Calculated properties

Task: estimate the MACE-MPA-0 (machine-learned potential) result for PdCuAuSn in Pmm2 (-1.2% biaxial strain parallel to (100)).
Answer: energy relative to the unstrained structure 1.796 meV atom⁻¹ and direction-averaged in-plane stress σip (positive for tension) -1.480 GPa

Task: estimate the LDA result for Mo2IrCo in P3m1.
Answer: density of states within about 0.2 eV of the Fermi energy 1.012 states/eV per atom, mean Fermi velocity ⟨vF⟩ 3.422 10⁵ m/s, spin polarisation near the Fermi level -17.43 % and highest spin magnetic moment among all atomic sites 0.668 μB

Q: What does r²SCAN give for TlO4Cl in F-43m (+2.25% biaxial strain parallel to (110))?
A: The me* is 0.81 m_0.

Experimentally, unstrained BAs (zinc blende, F-43m) has a highest zone-centre phonon of 697.7 cm⁻¹ (single crystal, Raman spectroscopy).
Task: estimate the PBEsol result for cubic BAs in F-43m (-2.4% biaxial strain in the (001) plane, other dimensions held) (remark: without LO-TO splitting).
Answer: highest-frequency Γ mode without LO–TO splitting 730 cm⁻¹

Q: What does LDA give for a sheet of ZrSSe?
A: The average two-dimensional elastic modulus E2D is 73.05 N/m.

Experimentally, unstrained Bi2Se3O10 (C2/c) has a volume of 14.59 Å³/atom (173 K, diffraction).
Q: What does PBE give for Bi2Se3O10 in C2/c (-1.2% biaxial strain parallel to (001))?
A: The V/N is 15.7 Å³/atom.

Q: What does HSEsol give for an ultrathin sheet of ordered Hg0.5Zn0.5Br2 (with the lattice vectors of CdZnBr4)?
A: The calculated minimum vertical band gap is 3.152 eV.

Task: estimate the PET-MAD-S 1.6 (machine-learned potential) result for BaPbF2Cl2 in R-3m.
Answer: c44 11.55 GPa

Task: estimate the CHGNet 0.3.0 (machine-learned potential) result for BiRuO3 in R3c (remark: doubtful: it relaxed to a cell whose proportions differ from the given one's by over 8%).
Answer: c44 30.73 GPa, Poisson's ratio νH in the Hill approximation 0.417, longitudinal sound speed in the polycrystalline material 4.102 km s⁻¹, aggregate shear-wave velocity VS 1.551 km s⁻¹ and ΘD (elastic) 223.8 K

Task: estimate the GFN1-xTB (tight binding) result for HfTi3O8 in Cm (-0.75% biaxial strain in the (001) plane).
Answer: V/N 11.1 Å³/atom

Q: What does PBE give for WVN2 in P63/mmc?
A: The density of states within about 0.2 eV of the Fermi energy is 0.272 states/eV per atom.

Q: What does PET-MAD-S 1.6 (machine-learned potential) give for Cd2STe in P3m1 (P3m1 order with 12% unlike pairs)?
A: The energy per atom referenced to the P3m1-ordered phase with 25% unlike pairs is -3.929 meV atom⁻¹.

Task: estimate the PBEsol result for Sr2CuTl2O6 in Cmce (-0.8% [010] uniaxial strain).
Answer: V/N 14.3 Å³/atom

Task: estimate the vdW-DF-cx result for CoPd2Ni3 in Amm2 (-1.2% biaxial strain in the (001) plane).
Answer: density of states within about 0.2 eV of the Fermi energy 1.378 states/eV per atom, spin polarisation near the Fermi level -75.92 % and highest spin magnetic moment among all atomic sites 1.843 μB

In experiments on unstrained ZnSe (cubic, F-43m), the band gap is 2.8 eV.
Q: What does mBJ give for sphalerite ZnSe (-0.5% biaxial strain parallel to (001))?
A: The calculated minimum vertical band gap is 2.663 eV.

Measurements on ScAlO3 (Pnma) find a volume of 9.30 Å³/atom (283 K, diffraction).
Task: estimate the rigid-ion Morse (force field) result for ScAlO3 in R3 (R3 order with 71% unlike pairs).
Answer: V/N 10.1 Å³/atom

In the lab, unstrained BN (phase not stated) shows a band gap of 6.4 eV (300 K, indirect).
Task: estimate the LDA result for BN in Fmm2 (+3% biaxial strain parallel to (010)).
Answer: calculated energy gap 3.03 eV

Q: What does r²SCAN give for GeSiO4 in P321 (-2% biaxial strain in the (0001) plane)?
A: The unit-cell parameter a is 5.002 Å, the c-axis length is 8.943 Å, the mass density is 2.822 g/cm^3, the mean nearest-neighbour distance is 1.659 Å, the distance from oxygen to the closest atom in its first coordination shell is 1.603 Å and the longest O bond length in the first coordination shell is 1.741 Å.

Q: What does PBE give for In3V3As8 in Pm?
A: The mass density is 5.252 g/cm^3, the mean nearest-neighbour distance is 2.480 Å, the unit-cell parameter a is 8.127 Å, the unit-cell edge length b is 4.680 Å, the c-axis length is 9.644 Å and the conventional unit-cell parameter β is 109.1 degrees.

Q: What does PBEsol give for Fe3AlGe in Pm-3m?
A: The spin polarisation near the Fermi level is -66.44 % and the highest spin magnetic moment among all atomic sites is 1.996 μB.

Task: estimate the PET-OMat-S (machine-learned potential) result for Hf2Nb2CN3 in Pm.
Answer: V/N 11.6 Å³/atom

Q: What does PBE give for LaScO3 in P3m1?
A: The me* is 1.04 m_0.

Task: estimate the PET-MAD-S 1.6 (machine-learned potential) result for SrBiO2Cl in Cmcm.
Answer: lowest q = 0 optical phonon frequency ν_opt (minus sign if imaginary) 80.32 cm⁻¹

Q: What does PET-OMat-S+D3(BJ) (machine-learned potential) give for CdCl2-type NiCl2 (-1% biaxial strain parallel to (0001)) (remark: without LO-TO splitting)?
A: The highest-frequency Γ mode without LO–TO splitting is 268 cm⁻¹.